{"compound": "K4HgCS", "space_group": "R3m", "system": "-1% biaxial strain in the (0001) plane", "method": "PBEsol", "energy relative to the unstrained cell [meV/atom]": 1.427, "mean in-plane stress, positive in tension [GPa]": -0.448}
{"compound": "trigonal MgAl2CGe", "space_group": "P3m1", "system": "under 4.5 GPa pressure", "method": "PBEsol", "density of states within about 0.2 eV of the Fermi level [states/eV per atom]": 0.196}
{"compound": "monoclinic CoNi3O4", "space_group": "P2/m", "system": "ε_[100] = -0.75%, uniaxial", "method": "PBEsol", "volume [Å³ per atom]": 8.8}
{"compound": "rhombohedral Dy4Ni9Si4P", "space_group": "R-3m", "method": "PBE", "energy of formation [eV per atom]": -0.72}
{"compound": "hexagonal ordered Mo0.5W0.5Se2", "space_group": "P-6m2", "method": "LDA", "remark": "doubtful: it includes the strain energy of another functional's geometry", "energy of formation [eV per atom]": -0.60}
{"compound": "wurtzite LiBr", "space_group": "P63mc", "method": "PET-OMAD-S+D3(BJ) (machine-learned potential)", "volume [Å³ per atom]": 23.2, "experiment": "LiBr (Fm-3m): volume 20.81 Å³/atom (diffraction)"}
{"compound": "ScAlO3", "space_group": "Cm", "system": "-0.8% uniaxial strain along [100]", "method": "PBEsol", "volume [Å³ per atom]": 10.6, "experiment": "unstrained ScAlO3 (Pnma): volume 9.30 Å³/atom (diffraction)"}
{"compound": "shandite-type Ni3Tl2S2", "system": "biaxially strained by +3% in the (10-10) plane, cell otherwise fixed", "method": "PET-OMAD-S (machine-learned potential)", "energy relative to the unstrained cell [meV/atom]": 12.17, "mean in-plane stress, positive in tension [GPa]": 3.524}
{"compound": "ZrSnSe4", "system": "isolated sheet, both in-plane lattice constants changed by +2.4%", "method": "PBE", "density of states within about 0.2 eV of the Fermi level [states/eV per atom]": 0.202}
{"compound": "monoclinic TiSnPt2S8", "space_group": "C2/m", "method": "GFN1-xTB (tight binding)", "remark": "doubtful: it relaxed to a cell whose proportions differ from the given one's by over 8%", "volume [Å³ per atom]": 19.0}
{"compound": "rhombohedral KRbMn2O3", "space_group": "R-3m", "method": "CHGNet 0.3.0 (machine-learned potential)", "remark": "not the ground state", "shear modulus (Hill average) [GPa]": 6.73, "Young's modulus (Hill average) [GPa]": 17.16, "elastic constant C11 [GPa]": 39.45, "elastic constant C12 [GPa]": 25.97, "elastic constant C13 [GPa]": -2.07, "elastic constant C33 [GPa]": 16.16}
{"compound": "tetragonal CeLaTa2S2", "space_group": "P4mm", "method": "SevenNet-l3i5 (machine-learned potential)", "volume [Å³ per atom]": 24.0}
{"compound": "ScYTi2O6", "space_group": "R32", "system": "at 4.5 GPa", "method": "r²SCAN", "density of states within about 0.2 eV of the Fermi level [states/eV per atom]": 0.230, "spin polarisation near the Fermi level [%]": 97.35, "largest spin moment on one atom [μB]": 0.792}
{"compound": "xenotime YPO4", "system": "sheared by +4.5% between the [100] and [001] axes", "method": "r²SCAN", "mean distance to the nearest neighbour [Å]": 1.663, "shortest distance from P to its first shell of neighbours [Å]": 1.538, "longest distance from P to its first shell of neighbours [Å]": 1.544}
{"compound": "VPt2S3Se3", "space_group": "P3m1", "system": "on the lattice of SnPt2S3Se3", "method": "LDA", "net moment [μB per atom]": 0.13}
{"compound": "monoclinic GeSi2O6", "space_group": "C2", "system": "ε_[001] = -1.6%, uniaxial", "method": "LDA", "mean electron mass [electron masses]": 0.59}
{"compound": "cubic Mg2PtPd", "space_group": "Fm-3m", "system": "ε_[111] = -1%, uniaxial", "method": "SevenNet-l3i5 (machine-learned potential)", "volume [Å³ per atom]": 16.0}
{"compound": "ilmenite-type MnGeO3", "system": "+2.4% equibiaxial strain in (0001)", "method": "r²SCAN+rVV10", "computed smallest direct gap [eV]": 1.660}
{"compound": "cadmium dolomite (MgCdC2O6)", "method": "PBE", "lowest optical phonon at the zone centre (negative if imaginary) [cm⁻¹]": 132.0, "mean electronic relative permittivity": 3.066, "long-wavelength refractive index (mean over directions)": 1.751, "birefringence (extraordinary less ordinary index)": -0.231}
{"compound": "hexagonal Ba2Cu2PSb", "space_group": "P-6m2", "system": "+2% equibiaxial strain in (0001)", "method": "PBEsol", "remark": "doubtful", "density of states within about 0.2 eV of the Fermi level [states/eV per atom]": 0.175}
{"compound": "Na6LiAgS4", "space_group": "C2/m", "system": "-1% biaxial strain in the (010) plane", "method": "PBEsol", "lattice constant a [Å]": 13.89, "lattice constant b [Å]": 6.861, "lattice constant c [Å]": 6.317, "density [g/cm³]": 2.339, "mean distance to the nearest neighbour [Å]": 2.535, "shortest distance from Na to its first shell of neighbours [Å]": 2.731}
{"compound": "ScGe2SbS5", "space_group": "P3m1", "method": "rev-vdW-DF2", "volume [Å³ per atom]": 21.4}
{"compound": "trigonal SnSi2", "space_group": "P3m1", "method": "MACE-MPA-0 (machine-learned potential)", "volume [Å³ per atom]": 25.1}
{"compound": "RuCoSi2", "space_group": "P21", "system": "-1% biaxial strain in the (001) plane", "method": "PBEsol", "lattice constant a [Å]": 4.515, "lattice constant b [Å]": 4.515, "lattice constant c [Å]": 4.612, "density [g/cm³]": 7.638, "mean distance to the nearest neighbour [Å]": 2.320, "shortest distance from Co to its first shell of neighbours [Å]": 2.308}